Computed values

Formula, Space group, System, observed, Theory, Remark, Computed bandgap energy [eV]
lithium lead tantalum oxide LiPb2TaO5, "P4mm, No. 99", -, -, hybrid DFT (HSE06), -, 2.96
sodium titanium nitride NaTi2N3, "Cmc2_1, No. 36", -, -, DFT (r2SCAN), -, 2.04
Rb2KTlTe4, Pm, -, -, hybrid DFT (HSE06), -, 1.42
La2Ni2In intermetallic, "Cmmm, No. 65", -, "La2Ni2In (P4/mbm): band gap 0 eV (a metal, no gap)", DFT (r2SCAN), -, 0.00
cesium hexafluorovanadate(V) (CsVF6), "R-3, No. 148", -, -, r2SCAN+rVV10, -, 3.71
sodium gold hafnium oxide NaAu3Hf3O8, "R-3m, No. 166", -, -, hybrid DFT (HSE06), -, 3.39
potassium metavanadate (KVO3), "C2/m, No. 12", -, "KVO3 (Pbcm): band gap 3.1 eV (powder, 295 K, diffuse reflectance)", hybrid DFT (HSE06), -, 4.63
indium gallium phosphide In3GaP4, "I-42m, No. 121", -, "In0.75Ga0.25P (P63mc): band gap 1.6 eV (nanostructure, 10 K, photoluminescence assigned to band-to-band emission)", DD-r2SCANH with spin-orbit coupling, -, 1.71
scandium niobate (ScNbO4), "C2/m, No. 12", -, "ScNbO4 (monoclinic wolframite-type, P2/c): band gap 4.8 eV (powder, UV-vis diffuse reflectance)", DFT (r2SCAN), -, 3.75
Sr2Sb2O2S3, "C2, No. 5", -, "Sr2Sb2O2S3 (P21/c): band gap 2.44 eV (powder, diffuse reflectance)", hybrid DFT (HSE06), -, 2.13
palladium chloride Pd5Cl14, "C2, No. 5", -, -, hybrid DFT (HSE06), -, 1.64
monoclinic lutetium nickelate, -, -, -, r2SCAN+U, -, 0.45
CN2S2Cl2, Pbca, -, -, rev-vdW-DF2, -, 0.89
mercury aluminum telluride HgAl2Te4, "C2/m, No. 12", -, -, r2SCAN+rVV10, -, 1.59
HfNBr, Pmmn, -, -, hybrid DFT (HSE06), -, 3.23
Be2Al2S5, C2/c, -, -, r2SCAN+rVV10, -, 2.55
cesium potassium tantalum selenide CsKTa2Se6, "Cm, No. 8", start: HSE06, -, GW (G₀W₀@HSE06), -, 0.80
SnI4, P-43m, -, "SnI4 (Pa-3): optical gap 2.6 eV (film, UV-vis absorption)", hybrid DFT (HSE06), -, 1.68
cesium lutetium sulfide CsLuS2, "I-42d, No. 122", -, -, hybrid DFT (HSE06), -, 4.07
HfZrIr intermetallic, "Pnma, No. 62", -, -, DFT (r2SCAN), -, 0.00
strontium cerium nitride SrCeN2, "I4_1/amd, No. 141", -, -, DD-r2SCANH with spin-orbit coupling, -, 1.73
Zr2SnO2Se4, "P-3m1, No. 164", -, -, hybrid DFT (HSE06), -, 1.31
Ag3NbS4, P-43m, -, -, r2SCAN+rVV10, -, 1.84
lithium yttrium bismuth iodide Li2YBiI6, "P2_1/m, No. 11", -, -, hybrid DFT (HSE06), -, 1.63
Ta3Re2Ge3C, "P6_3/mcm, No. 193", -, -, DFT (r2SCAN), -, 0.00
Ca2RhH5, P4/nmm, -, -, hybrid DFT (HSE06), -, 1.40
calcium zirconate (CaZrO3), "R3c, No. 161", -, -, DD-r2SCANH with spin-orbit coupling, -, 7.14
SmRhBi intermetallic, "P-62m, No. 189", -, -, DFT (r2SCAN), 4f levels left out, 0.00
bismuth platinum bromide Bi4PtBr4, "C2/m, No. 12", -, -, hybrid DFT (HSE06), -, 0.00
EuZrSiO5, C2/c, -, -, hybrid DFT (HSE06), -, 2.18
Ca3CrSbO3, P63/m, -, -, r2SCAN+rVV10, -, 1.65
LuAsO3, "R-3, No. 148", -, -, DD-r2SCANH with spin-orbit coupling, -, 5.72